Computed values

When Pb4Sn3Se7 (R-3m) is calculated with DFT (LDA), the volume is 27 Å³ per atom.
We ran DFT-PBE on In6PAs4Sb (R3) (+1% uniaxial strain along [1-100]) and found that its volume is 30 Å³ per atom.
We ran MACE-MPA-0 (machine-learned potential) on hexagonal Zn4Ga2O7 (P63/mmc) and found that its volume is 12 Å³ per atom.
When hexagonal ZnSiN2 (zinc silicon nitride) (P-6m2) is calculated with DFT-PBE, the volume is 10 Å³ per atom.
We ran PBE+U on orthorhombic Gd2Ru2RhAl9 (Cmcm) and found that its volume is 17 Å³ per atom.
When rhombohedral Mg3GaAlO6 (R3m) (+1.5% [0001] uniaxial strain) is calculated with r2SCAN+rVV10, the volume is 11 Å³ per atom.
We ran DFT-PBEsol on rhombohedral Zr3Ge3N8 (R3) (+1% equibiaxial strain in (0001)) and found that its volume is 13 Å³ per atom.
We ran CHGNet 0.3.0 (machine-learned potential) on hexagonal ordered Si0.5Ge0.5 (P-6m2) (+1.6% equibiaxial strain in (10-10)) and found that its volume is 22 Å³ per atom.
We ran PET-OMat-S (machine-learned potential) on orthorhombic VTaO4 (Cmmm) and found that its volume is 12 Å³ per atom.
When tetragonal FeGa2 (P4/mmm) is calculated with MACE-MPA-0 (machine-learned potential), the volume is 15 Å³ per atom.
When orthorhombic HgZn3Se2Te2 (Pmm2) (+1% [100] uniaxial strain) is calculated with Stillinger-Weber (force field), the volume is 27 Å³ per atom.
We ran SevenNet-0 (machine-learned potential) on rock-salt SnTe (Fm-3m) and found that its volume is 33 Å³ per atom. When it is measured, the volume is 31.45 Å³/atom (diffraction).
When tetragonal GaBN2 (P-4m2) is calculated with r2SCAN+D4, the volume is 8 Å³ per atom.
We ran DFT-r2SCAN on trigonal Pb2HgSe3 (P-3m1) and found that its volume is 27 Å³ per atom.
We ran SevenNet-l3i5 (machine-learned potential) on orthorhombic ordered Sc0.75In0.25N (Pmmm) and found that its volume is 12 Å³ per atom.
When trigonal PbSiC2 (P3m1) is calculated with PET-OMAD-S (machine-learned potential), the volume is 14 Å³ per atom.
We ran LAK on tetragonal Ti2CdN2 (P4mm) and found that its volume is 17 Å³ per atom.
We ran DFT-PBEsol on trigonal SnSi2C3 (P3m1) and found that its volume is 12 Å³ per atom.
When trigonal RuCoNiSi6 (P3m1) (+2% equibiaxial strain in (0001)) is calculated with MACE-MPA-0 (machine-learned potential), the volume is 14 Å³ per atom.
We ran SevenNet-l3i5 (machine-learned potential) on orthorhombic ScPb2NbO6 (Pmm2) (-4.5% equibiaxial strain in (010)) and found that its volume is 14 Å³ per atom.
We ran DFT-PBE on tetragonal Ta2Si (ditantalum silicide) (I4/mcm) and found that its volume is 16 Å³ per atom.
We ran DFT-PBE on orthorhombic YCuOS (Pmm2) and found that its volume is 17 Å³ per atom.
We ran PET-OMat-S+D3(BJ) (machine-learned potential) on alpha-copper indium selenide (+1.5% equibiaxial strain in (001)) and found that its volume is 25 Å³ per atom. As measured, unstrained CuInSe2 (I-42d) has a volume of 24.29 Å³/atom (diffraction).
We ran DFT-PBEsol on monoclinic V2TaTiC4 (C2/m) and found that its volume is 10 Å³ per atom.
When cubic Sb (elemental antimony) (Im-3m) is calculated with DFT-PBE, the volume is 27 Å³ per atom. Experimentally, Sb (R-3m) has a volume of 29.99 Å³/atom (78 K, diffraction).
We ran DFT-PBE on zinc blende boron monophosphide (F-43m) and found that its volume is 12 Å³ per atom. In experiments on it, the volume is 11.68 Å³/atom (diffraction).
We ran EAM (force field) on orthorhombic PdPt (Imma) and found that its volume is 15 Å³ per atom.
We ran PBE+D3(BJ) on orthorhombic AlB4N5 (Fmm2) and found that its volume is 10 Å³ per atom.
When W2MoReS8 (Pmm2) is calculated with DFT (LDA), the volume is 17 Å³ per atom.
When cubic In2Cu (Fm-3m) is calculated with DFT-PBEsol, the volume is 20 Å³ per atom.
We ran rev-vdW-DF2 on fluorite calcium difluoride and found that its volume is 14 Å³ per atom. As measured, it has a volume of 13.59 Å³/atom (298 K, diffraction).
When tetragonal W2PtAl5 (P4/mmm) is calculated with EAM (force field), the volume is 17 Å³ per atom.